DFT results

WSSe (space group P3m1), biaxially strained by -0.75% in the (0001) plane by HSE06+D3 => (0001) out-of-plane strain 0.387 %
HfGeSn<sub>2</sub>Se<sub>8</sub> (space group P-1) by rev-vdW-DF2 => electronic DOS in a window of about ±0.4 eV centered on the Fermi energy 0.457 states/eV per atom
AgCuHgGeTe<sub>4</sub> (space group I-4) by PBEsol+D3 (remark: doubtful: it includes the strain energy of another functional's geometry) => formation energy 0.06 eV atom⁻¹
CrV<sub>2</sub>S<sub>6</sub> (space group C2/m) by rev-vdW-DF2 => formation energy -0.93 eV atom⁻¹
ZnCdSe2 (space group R3m) by optPBE-vdW => theoretical band gap 0.51 eV; vs experiment: ZnCdSe2 (alloy, F-43m): band gap 2.1 eV (experimental value quoted from Adachi's 2009 compilation)
W<sub>2</sub>Ru<sub>7</sub>Co (space group P3m1), [1-100]–[0001] shear strain: +2.25% by BEEF-vdW => net magnetization 0.05 μ_B/atom
P (space group Pa-3), P = 1.5 GPa by r2SCAN+D3(BJ) => average volume per atom 13.8 Å3/atom; vs experiment: P (Cmce) at ambient pressure: volume 19.03 Å³/atom (293 K, diffraction)
WAs (space group Pnma), lattice fixed to that of WP by DFT-r2SCAN => θ<sub>D</sub>^el 416.2 K
Ag<sub>2</sub>FeCuP<sub>2</sub>O<sub>8</sub> (space group P-4), uniaxial [001] strain of +3% by revPBE0 (remark: doubtful: it relaxed to a cell whose proportions differ from the given one's by over 8%) => largest atomic spin magnetic moment 3.552 μ_B, energy relative to the unstrained structure 0.787 meV atom⁻¹, uniaxial stress (tension positive) 0.587 GPa
Zn<sub>2</sub>Cd<sub>2</sub>S<sub>2</sub>SeTe (space group Aem2) by PBEsol+D3(BJ) => ΔE relative to the C2 configuration 7.580 meV atom⁻¹
Sr<sub>2</sub>TeCl<sub>2</sub> (space group P-3m1) by r2SCAN+D3(BJ) => K<sub>0</sub> 38 GPa
ordered Mg<sub>0.5</sub>Hg<sub>0.5</sub>Te (space group Pmn2<sub>1</sub>) by DFT-HSE06 => theoretical direct band gap 1.322 eV, hole effective mass (harmonic mean over directions) 0.424 m_0
SrAu<sub>2</sub>Ga<sub>2</sub> (space group P4/nmm) by PBEsol+D3(BJ) => average volume per atom 20.3 Å3/atom
HfSn<sub>3</sub>S<sub>7</sub>Se (space group R3m) by SCAN (remark: doubtful: it includes the strain energy of another functional's geometry) => formation energy -0.72 eV atom⁻¹
CrAu<sub>2</sub> (space group I4/mmm), uniaxial [001] strain of +2.4% by DFT-PBEsol => electronic DOS in a window of about ±0.4 eV centered on the Fermi energy 0.685 states/eV per atom, largest atomic spin magnetic moment 3.353 μ_B, orbital part of the moment on the most strongly magnetic element -0.042 μ_B, energy relative to the unstrained structure 3.635 meV atom⁻¹, uniaxial stress (tension positive) 3.059 GPa
TiTaRe<sub>3</sub> (space group Fmm2), P = 5 GPa by MVS => electronic DOS in a window of about ±0.2 eV centered on the Fermi energy 0.497 states/eV per atom
Sr<sub>2</sub>AlTaO<sub>6</sub> (space group P4/mmm), P4/mmm atomic arrangement with 67% mixed pairs by DFT-HSE06 => D<sub>calc</sub> 6.676 g/cm^3, avg. NN distance r<sub>NN</sub> 2.103 Å
Pb<sub>2</sub>HgS<sub>2</sub>Cl<sub>2</sub> (space group C2/m) by r2SCAN+rVV10 => K<sub>0</sub> 25 GPa
FeCu<sub>2</sub>Al<sub>4</sub> (space group R-3m) by DFT-PBEsol => average volume per atom 13.5 Å3/atom
BaSrCo<sub>2</sub>O<sub>6</sub> (space group P4/mmm), relaxed from P4/mmm by DFT-r2SCAN => average volume per atom 11.5 Å3/atom
C<sub>18</sub>H<sub>12</sub>N<sub>2</sub>S<sub>2</sub> (space group P-1), P = 4 GPa by HSE06+D3(BJ) => average volume per atom 8.8 Å3/atom
Ta<sub>2</sub>Pt<sub>3</sub>S<sub>4</sub>Se<sub>6</sub> (space group P3m1) by r2SCAN-L (remark: doubtful: it includes the strain energy of another functional's geometry) => formation energy -0.63 eV atom⁻¹
OsO4 (space group C2/c), at 1.5 GPa by ωB97X => theoretical direct band gap 9.556 eV, median optical transition energy E<sub>med</sub> 13.05 eV
TiCr<sub>2</sub>Pd<sub>9</sub> (space group P4/mmm) by MACE-MPA-0 (machine-learned potential) => lowest Γ-point phonon frequency excluding acoustic modes (imaginary reported as negative) 75.78 1/cm
Ir<sub>2</sub>GaB (space group Cmcm) by PET-OMat-S (machine-learned potential) => lowest Γ-point phonon frequency excluding acoustic modes (imaginary reported as negative) 56.57 1/cm
V<sub>4</sub>Mo<sub>3</sub>Cu (space group P4/mmm) by DFT (LDA) => electronic DOS in a window of about ±0.2 eV centered on the Fermi energy 1.038 states/eV per atom
CdY<sub>2</sub>Cu<sub>2</sub> (space group P4/mbm) by HSE03 => electronic DOS in a window of about ±0.2 eV centered on the Fermi energy 0.786 states/eV per atom
VAu<sub>2</sub> (space group Cmcm), biaxially strained by +2.4% in the (010) plane by DFT-PBEsol => maximum distance from Au to its first-shell neighbors 2.912 Å, (010) out-of-plane strain -1.509 %
CsZn2I5 (space group C2, monoclinic) by DFT-PBEsol (remark: doubtful) => hole effective mass (harmonic mean over directions) 0.804 m_0
Pb<sub>5</sub>Si<sub>10</sub>C (space group P3m1), lattice fixed to that of Sn<sub>5</sub>Si<sub>10</sub>C by DFT-PBEsol => theoretical band gap 0.00 eV
Cu<sub>7</sub>Ag (space group Fm-3m) by EAM (force field) => Hill-averaged shear modulus G<sub>H</sub> 20.90 GPa, modulus of elasticity (Hill average) 59.07 GPa, elastic modulus C<sub>11</sub> 121.5 GPa, elastic modulus C<sub>12</sub> 108.6 GPa, elastic modulus C<sub>44</sub> 43.50 GPa, Poisson's ratio ν<sub>H</sub> in the Hill approximation 0.413
ordered Ge<sub>0.125</sub>Si<sub>0.875</sub> (space group R-3m) by MS2 => theoretical band gap 0.00 eV